Calculations on MnCo in No. 221 with vdW-DF-cx yield a Debye temperature derived from elastic moduli of 534.3 K.
Calculations on IrCuAl in No. 156 (at 9 GPa) with MACE-MPA-0 (machine-learned potential) (remark: without LO-TO splitting) yield a highest Γ-point phonon frequency of 355 cm-1.
Calculations on Na3SbS3 (trisodium thioantimonite) in No. 161 with PET-OMat-S+D3(BJ) (machine-learned potential) yield a frequency of the lowest Γ-point optical mode (negative values denote imaginary frequencies) of 68.49 cm-1.
Experiment gives unstrained BaCoO3 (BaNiO3 type, P63/mmc) a density of 6.1 g/cm³. Experiment gives unstrained BaCoO3 (P63/mmc) a = 5.645, c = 4.752 Å (powder). Calculations on 2H-barium cobaltate in No. 194 (+2% biaxial strain in the (0001) plane) with DFT-PBEsol yield a unit cell dimension a of 5.727 Å, a c of 4.697 Å, a calculated density of 6.080 g cm⁻³, a nearest-neighbor distance averaged over all atoms of 2.075 Å, a smallest first-neighbour distance of barium of 2.870 Å and a first-shell Ba bond distance (max.) of 2.986 Å.